Pd2AgAu [P2/m] by RPA@r2SCAN → formation energy referenced to the R-3m phases of PdAg and PdAu -7.351 meV per atom
Co1 Ir2 V3 [C2/m] by DFT (LDA) → V/N 12.5 Å³ per atom
CuPtAg4 [C2/m] by DFT-r2SCAN → ρ 11.95 g cm⁻³, nearest-neighbor distance averaged over all atoms 2.794 angstrom, a 4.913 angstrom, unit-cell edge length b 8.531 angstrom, c 4.881 angstrom, cell angle beta (conventional cell) 110.4 degrees
O2 Sc1 Y1 [R-3m] by DFT-HSE06 → V/N 15.5 Å³ per atom
Co3 Ge1 [I4/mmm] by DFT (LDA) → magnetic moment 0.40 μ_B/atom
NbRu [Pmmn] by SG4 → enthalpy of formation 0.09 eV/atom
Sr3Bi2 [P-3m1] by DFT-HSE06 → enthalpy of formation -1.03 eV/atom
Ag2 Sr1 Te2 [I4/mmm] by DFT-r2SCAN → average electron effective mass 0.24 m_0
Rh1 Sn2 [Fm-3m], +2% biaxial strain in the (001) plane, other dimensions held by DFT-HSE06 (remark: without LO-TO splitting) → ω_max(Γ) 149 cm⁻¹
Cd1 O4 Sc2 [R3m], on the lattice of Sc2ZnO4 by ωB97X → calculated band gap 9.04 eV
K2 Nb1 O6 Sn1 [Fm-3m] by DFT-r2SCAN → near-Fermi-level density of states (DOS, window half-width ≈ 0.2 eV) 0.503 states/eV per atom, GH 94.86 GPa, Hill Young's modulus EH 238.7 GPa, elastic constant C11 337.6 GPa, elastic constant C12 78.06 GPa, elastic constant C44 76.76 GPa
B2 Co1 Fe3 [Fmm2] by DFT-PBEsol → B0 274 GPa
Hf3 S1 Se4 Te1 [P3m1] by vdW-DF2 (remark: doubtful: it includes the strain energy of another functional's geometry) → enthalpy of formation -1.31 eV/atom
TaWSi2 [Amm2] by DFT-PBEsol → calculated band gap 0.00 eV
Y1 Zn1 [Cmcm] by PET-OMat-S (machine-learned potential) (remark: without LO-TO splitting) → ω_max(Γ) 178 cm⁻¹
Ca1 S4 Sr3 [P4/mmm] by evGW@r2SCAN → calculated band gap 4.88 eV
Hf1 Li2 P2 [P-3m1] by BEEF-vdW → B0 73 GPa
Ca2CdS3 [Immm] by vdW-DF3-opt2 (remark: doubtful) → hole eff. mass (directional harmonic avg.) 0.605 m_0
Ge1 Ni10 Si1 [P-1] by DFT-r2SCAN → magnetic moment 0.30 μ_B/atom
Cu1 In1 O4 Si1 [Imma] by MACE-MPA-0 (machine-learned potential) → B0 126 GPa
N1 Ta1 [I41md], +2.4% biaxial strain in the (001) plane, other dimensions held by DFT-r2SCAN → nearest-neighbor distance averaged over all atoms 2.264 angstrom, min. Ta–1NN distance 2.264 angstrom, longest Ta bond length in the first coordination shell 2.281 angstrom
Cr1 Fe2 Ni2 Pd1 [Imm2] by AM05 (remark: not the ground state) → near-Fermi-level density of states (DOS, window half-width ≈ 0.4 eV) 1.492 states/eV per atom, spin polarization around the Fermi energy 8.83 %, highest spin moment of any atom 2.936 Bohr magnetons
C54 TiGe2 [Fddd], -1% biaxial strain in the (001) plane by DFT-r2SCAN → calculated band gap 0.00 eV [lab value: unstrained TiGe2 (Fddd): band gap = 0 eV (metallic, no gap)]
Lu1 S4 Ta1 [C2/c] by DFT-HSE06 → V/N 21.0 Å³ per atom
2H delafossite AgAlO2 by BEEF-vdW → V/N 11.5 Å³ per atom [lab value: volume = 11.09 Å³/atom (diffraction)]
Br6 Pb1 Sr1 Tl2 [R3] by DD-PBE0 → calculated band gap 5.16 eV
Cu1 Ru7 [Cmm2] by DFT-r2SCAN → ρ 12.01 g cm⁻³, nearest-neighbor distance averaged over all atoms 2.615 angstrom, a 5.359 angstrom, unit-cell edge length b 8.546 angstrom, c 4.657 angstrom, Cu-site bond length averaged over the 12 nearest neighbours 2.665 angstrom
Ca2ZnC3N6 [C2/m], at 16 GPa by N12 → lowest optical phonon frequency at Γ (imaginary shown as negative) 49.73 cm⁻¹
Ga1 N4 Sc1 Y2 [Cm] by mBEEF → calculated band gap 1.38 eV
Al1 Cd2 Na1 S4 [I-42m] by DFT-HSE06 → enthalpy of formation -1.07 eV/atom
Al2 As5 B1 Ga1 In1 [Cm], +1% biaxial strain in the (001) plane by DFT-HSE06 → longest Al bond length in the first coordination shell 2.497 angstrom, strain perpendicular to the (001) plane -0.790 %
In3 La3 Rh2 [P-62m] by DFT-PBEsol → V/N 24.7 Å³ per atom